Simulation summary

compound & space group & case & theory & remark & result & expt. \\
\hline
ordered Cs0.4Li0.6At & C2/m, monoclinic & (010) slab, t_film = 4.8 Å & HSE06 & - & mean nearest-neighbour distance 2.997 Å; distance between the top and bottom atomic planes of the slab 4.943 Å; shortest nearest-neighbor distance 2.748 Å & - \\
Ag5In3 & P3m1 & Pt substituting for Ag (site 3 of 5), 1 in 20 & HSE06 & doubtful & energy of substitution 0.1 eV & - \\
NiPt & Pmc2_1, orthorhombic & Mn_Ni (next to 6 Ni and 6 Pt), 1 in every 12 substituted & HSE06 & - & mean density of states in a window of roughly ±0.4 eV centred on EF 0.323 states/eV per atom; spin polarisation near the Fermi level -27.39 %; net spin magnetic moment per cell 20.56 μ_B; maximum local spin moment 4.152 μ_B & - \\
Ca5ZnPb3 & P6_3/mcm, hexagonal & (10-10) slab, t_film = 8.1 Å & r²SCAN & - & mean density of states in a window of roughly ±0.2 eV centred on EF 0.884 states/eV per atom & - \\
CdSnZn2Te4 & I-4, tetragonal & Sb_Cd, 1 in every 4 substituted & HSE06 & - & theoretical electronic gap between occupied and empty levels 0.000 eV & - \\
Hf2Co2Zn & - & (010) film, about 10 Å thick (on the ordered crystal's own axes), with Cu for the outermost Co & PBEsol & - & mean nearest-neighbour distance 2.425 Å; geometric thickness (center to center of the outermost atoms) 10.11 Å; nearest-neighbor distance between a substituted site and the rest of the film 2.314 Å & - \\
Ta5Pd & P4/mmm & - & HSE06 & - & mean density of states in a window of roughly ±0.2 eV centred on EF 0.747 states/eV per atom & - \\
Ir2AuTe4 & Fd-3m, cubic & V_Ir⁰, vs. pure elements, 56 atoms/cell & GAM & - & defect formation energy 1.4 eV & - \\
Ta3Mn3Co3AlGa2 & Imm2, orthorhombic & - & MACE-MPA-0 (machine-learned potential) & - & formation energy from the elements -0.3 eV per atom & - \\
ordered Hf0.25Zr0.75Se0.25Te1.75 & Pm, monoclinic & As_Te (site 5 of 7), 1 in every 14 substituted & optB88-vdW & - & mean density of states in a window of roughly ±0.4 eV centred on EF 0.278 states/eV per atom & - \\
Zr2CoNiSb2 & I-42d, tetragonal & (110) slab, t_film = 6.4 Å & r²SCAN & - & surface energy per unit area 1.4 J/m2 & - \\
ScNi2Pt2Au & Imm2 & - & r²SCAN & - & volume 15 Å3/atom & - \\
ferric orthophosphate (FePO4) & P-1, triclinic & - & r²SCAN & - & maximum local spin moment 3.971 μ_B & FePO4 (Pnma): ordered moment = 4.15 μB (for Fe, at 2 K, by neutron diffraction, on a powder) \\
Zr2FeSi2 & C2/m, monoclinic & - & PBEsol+DMFT & - & maximum dynamically screened moment of a d shell in the paramagnetic state 0.273 μ_B; maximum equal-time d-shell moment 1.722 μ_B; quasiparticle mass renormalization 1.208 & - \\
RhSbS3 & P21/m & sheet, 2 layers & HSE06+D3(BJ) & - & theoretical bandgap energy 0.9 eV & - \\
Hg2ZnTe3 & P3m1, trigonal & (11-20) slab, t_film = 4.5 Å & PBEsol & - & electron affinity χ 3.6 eV & - \\
K2WO3S & P-1 & P substituting for S, 1 in 4 & HSE06 & - & energy of substitution 2.9 eV & - \\
NdRh2P2 & P4/nmm, tetragonal & (100) slab, t_film = 4.1 Å & PBEsol+SOC & - & vacuum work function 3.9 eV & - \\
LaNi2GeSb & P4/nmm, tetragonal & (110) slab, t_film = 6.4 Å & r²SCAN & - & mean nearest-neighbour distance 2.546 Å; distance between the top and bottom atomic planes of the slab 4.632 Å; shortest nearest-neighbor distance 2.321 Å & - \\
Co3AgPd2Sb6 & R-3 & - & PET-OMat-S (machine-learned potential) & - & formation energy from the elements -0.2 eV per atom & - \\
LaScP2 & R-3m, rhombohedral & - & PBEsol & - & cell length a 3.982 Å; lattice parameter c 19.37 Å; density 4.605 g/cc; mean nearest-neighbour distance 2.757 Å; shortest nearest-neighbor distance 2.701 Å & - \\
Sc4Pt2AuAg & R-3m, rhombohedral & - & r²SCAN & - & mean density of states in a window of roughly ±0.2 eV centred on EF 0.629 states/eV per atom & - \\
Fe4Zn3 & I4/mmm, tetragonal & (101) slab, t_film = 8.6 Å & r²SCAN & - & vacuum work function 3.8 eV & - \\
ordered Mg0.5Zn0.5Se & Pmn2_1, orthorhombic & (100) slab, t_film = 6.1 Å & HSE06 & - & IP 6.5 eV & - \\